monoclinic HfCu2SSe2 in C2/m, uniaxial strain ε = -2.4% along [010] | HSE | lattice constant a 18.89 Å | lattice constant b 3.728 Å | lattice constant c 6.889 Å | density 6.809 g/cm³ | mean distance to the nearest neighbour 2.400 Å | shortest distance from Se to its first shell of neighbours 2.394 Å
orthorhombic Ni5Mn3 in Cmmm, uniaxial strain ε = +1% along [010] | GGA-PBEsol | lattice constant a 6.610 Å | lattice constant b 7.393 Å | lattice constant c 3.707 Å | density 8.402 g/cm³ | mean distance to the nearest neighbour 2.443 Å | shortest distance from Ni to its first shell of neighbours 2.408 Å
orthorhombic ReNbZr2S8 in Imm2 | r2SCAN+D3(BJ) | lattice constant a 3.374 Å | lattice constant b 24.62 Å | lattice constant c 5.852 Å | density 4.905 g/cm³ | mean distance to the nearest neighbour 2.463 Å | shortest distance from Nb to its first shell of neighbours 2.495 Å
SiCl3 in R-3, -1.6% biaxial strain in the (0001) plane | HSE06+D3 | lattice constant a 6.312 Å | lattice constant c 21.32 Å | density 1.821 g/cm³ | mean distance to the nearest neighbour 2.027 Å | shortest distance from Cl to its first shell of neighbours 2.027 Å | longest distance from Cl to its first shell of neighbours 2.027 Å
tetragonal ZnRu3Ta8 in P4/mmm, at a pressure of 12 GPa | r²SCAN | lattice constant a 3.167 Å | lattice constant c 18.82 Å | density 15.98 g/cm³ | mean distance to the nearest neighbour 2.710 Å | shortest distance from Ta to its first shell of neighbours 2.673 Å | longest distance from Ta to its first shell of neighbours 3.210 Å
tetragonal Fe5Ta4Ti in P4/mmm, under biaxial strain of +1.2% in the (001) plane | GGA-PBEsol | lattice constant a 3.041 Å | lattice constant c 14.89 Å | density 12.67 g/cm³ | mean distance to the nearest neighbour 2.611 Å | shortest distance from Fe to its first shell of neighbours 2.590 Å | longest distance from Fe to its first shell of neighbours 3.041 Å
rhombohedral ordered Hg0.4Cd0.6S0.8Te0.2 in R3m, under biaxial strain of +2.25% in the (10-10) plane | r²SCAN | lattice constant a 4.207 Å | lattice constant c 53.52 Å | density 5.903 g/cm³ | mean distance to the nearest neighbour 2.595 Å | shortest distance from Hg to its first shell of neighbours 2.560 Å | longest distance from Hg to its first shell of neighbours 2.867 Å
monoclinic Cu2Cd4S5O in C2/m, at a pressure of 5 GPa | GGA-PBEsol | lattice constant a 5.420 Å | lattice constant b 13.86 Å | lattice constant c 5.429 Å | density 6.226 g/cm³ | mean distance to the nearest neighbour 2.280 Å | shortest distance from S to its first shell of neighbours 2.251 Å
triclinic C8H26Al2N4 in P-1, at a pressure of 6 GPa | r2SCAN+D3(BJ) | lattice constant a 5.543 Å | lattice constant b 6.231 Å | lattice constant c 7.981 Å | density 1.509 g/cm³ | mean distance to the nearest neighbour 1.172 Å | shortest distance from Al to its first shell of neighbours 1.566 Å
triclinic C34H44 in P-1, at a pressure of 1 GPa | HSE06+D3 | lattice constant a 5.221 Å | lattice constant b 8.264 Å | lattice constant c 14.57 Å | density 1.252 g/cm³ | mean distance to the nearest neighbour 1.127 Å | shortest distance from C to its first shell of neighbours 1.078 Å; vs observed: C34H44 (P-1): a = 5.392, b = 8.66, c = 15.19 Å (single crystal, 223.2 K, single-crystal X-ray diffraction, on the paper's own axes)
tetragonal CoTa2 in I4/mcm, under biaxial strain of +2% in the (110) plane | r²SCAN | lattice constant a 6.077 Å | lattice constant c 5.067 Å | density 14.95 g/cm³ | mean distance to the nearest neighbour 2.582 Å | shortest distance from Co to its first shell of neighbours 2.533 Å | longest distance from Co to its first shell of neighbours 2.637 Å; vs observed: unstrained CoTa2 (I4/mcm): a = 6.116, c = 4.969 Å (diffraction)
monoclinic Au6PdTi in C2/m, uniaxial strain ε = -1% along [100] | r²SCAN | lattice constant a 8.900 Å | lattice constant b 4.119 Å | lattice constant c 8.332 Å | density 16.42 g/cm³ | mean distance to the nearest neighbour 2.833 Å | shortest distance from Ti to its first shell of neighbours 2.840 Å